First-principles data

Crystal, Space group, Method, Remark, Result, experiment
LaSc2Ga2, I4/mmm, PET-OMat-S (machine-learned potential), -, elastic modulus C44 40.20 GPa; Hill-averaged Poisson ratio 0.274; polycrystalline P-wave velocity 4.564 km s⁻¹; transverse elastic wave velocity in the polycrystal 2.548 km s⁻¹; Debye temperature from elastic wave velocities 291.4 K, -
K2NaLiS2, P-4m2, PET-OMat-S (machine-learned potential), -, elastic modulus C44 12.71 GPa; Hill-averaged Poisson ratio 0.270; polycrystalline P-wave velocity 4.717 km s⁻¹; transverse elastic wave velocity in the polycrystal 2.648 km s⁻¹; Debye temperature from elastic wave velocities 302.2 K, -
Lu2Sc3AgSe8, R3m, MACE-MPA-0 (machine-learned potential), -, elastic modulus C44 11.83 GPa; Hill-averaged Poisson ratio 0.384; polycrystalline P-wave velocity 3.622 km s⁻¹; transverse elastic wave velocity in the polycrystal 1.573 km s⁻¹; Debye temperature from elastic wave velocities 176.6 K, -
Mg6CuGa2, "P-62m, no. 189", PET-OMat-S (machine-learned potential), -, elastic modulus C44 24.02 GPa; Hill-averaged Poisson ratio 0.272; polycrystalline P-wave velocity 5.063 km s⁻¹; transverse elastic wave velocity in the polycrystal 2.835 km s⁻¹; Debye temperature from elastic wave velocities 349.7 K, -
Ga4PAs2Sb, "P-4m2, no. 115", GFN1-xTB (tight binding), -, elastic modulus C44 34.67 GPa; Hill-averaged Poisson ratio 0.300; empirical-model Hv 4.166 GPa; polycrystalline P-wave velocity 4.455 km s⁻¹; transverse elastic wave velocity in the polycrystal 2.382 km s⁻¹; Debye temperature from elastic wave velocities 271.5 K, -
In2GaPSb2, "P3m1, no. 156", MACE-MPA-0 (machine-learned potential), -, elastic modulus C44 18.13 GPa; Hill-averaged Poisson ratio 0.310; empirical-model Hv 3.253 GPa; polycrystalline P-wave velocity 3.884 km s⁻¹; transverse elastic wave velocity in the polycrystal 2.039 km s⁻¹; Debye temperature from elastic wave velocities 216.9 K, -
Ti4InC2S, "P-6m2, no. 187", SevenNet-l3i5 (machine-learned potential), -, elastic modulus C44 64.41 GPa; Hill-averaged Poisson ratio 0.282; polycrystalline P-wave velocity 6.750 km s⁻¹; transverse elastic wave velocity in the polycrystal 3.716 km s⁻¹; Debye temperature from elastic wave velocities 513.4 K, -
Co4Ti3Mn, "Im-3m, no. 229", PBEsol, -, elastic modulus C44 92.17 GPa; maximum local spin moment 3.020 μB; Hill-averaged Poisson ratio 0.322; polycrystalline P-wave velocity 6.313 km s⁻¹; transverse elastic wave velocity in the polycrystal 3.233 km s⁻¹; Debye temperature from elastic wave velocities 467.6 K, -
Sc3HfSn2N2, "P3m1, no. 156", MACE-MPA-0 (machine-learned potential), -, elastic modulus C44 75.25 GPa; Hill-averaged Poisson ratio 0.247; polycrystalline P-wave velocity 5.489 km s⁻¹; transverse elastic wave velocity in the polycrystal 3.182 km s⁻¹; Debye temperature from elastic wave velocities 408.2 K, -
In4Al2As3Sb3, P3m1, PET-OMat-S (machine-learned potential), -, elastic modulus C44 19.62 GPa; Hill-averaged Poisson ratio 0.294; empirical-model Hv 3.224 GPa; polycrystalline P-wave velocity 3.844 km s⁻¹; transverse elastic wave velocity in the polycrystal 2.077 km s⁻¹; Debye temperature from elastic wave velocities 220.1 K, -
InAl2NAs2, "P3m1, no. 156", PET-OMat-S (machine-learned potential), -, elastic modulus C44 31.77 GPa; Hill-averaged Poisson ratio 0.279; empirical-model Hv 5.882 GPa; polycrystalline P-wave velocity 5.351 km s⁻¹; transverse elastic wave velocity in the polycrystal 2.963 km s⁻¹; Debye temperature from elastic wave velocities 357.6 K, -
MgGa2, "P6/mmm, no. 191", PET-OMat-S (machine-learned potential), -, elastic modulus C44 11.22 GPa; Hill-averaged Poisson ratio 0.445, -
TaV2S5Se, "P3m1, no. 156", r2SCAN+D3(BJ), doubtful, elastic modulus C44 13.33 GPa; Hill-averaged Poisson ratio 0.238, -
LiRuF6, P312, SevenNet-l3i5+D3(BJ) (machine-learned potential), -, elastic modulus C44 16.83 GPa; Hill-averaged Poisson ratio 0.267; polycrystalline P-wave velocity 3.820 km s⁻¹; transverse elastic wave velocity in the polycrystal 2.152 km s⁻¹; Debye temperature from elastic wave velocities 311.0 K, -
In2Ga3AsBi4, "R3m, no. 160", MACE-MPA-0 (machine-learned potential), -, elastic modulus C44 11.66 GPa; Hill-averaged Poisson ratio 0.350; polycrystalline P-wave velocity 2.918 km s⁻¹; transverse elastic wave velocity in the polycrystal 1.403 km s⁻¹; Debye temperature from elastic wave velocities 145.6 K, -
zircon-type YVO4, -, PBEsol, -, elastic modulus C44 45.89 GPa; Hill-averaged Poisson ratio 0.337; polycrystalline P-wave velocity 6.927 km s⁻¹; transverse elastic wave velocity in the polycrystal 3.438 km s⁻¹; Debye temperature from elastic wave velocities 486.7 K, "C44 = 48.3 GPa; YVO4 (I41/amd): Poisson's ratio = 0.33 (single crystal, Nd-doped)"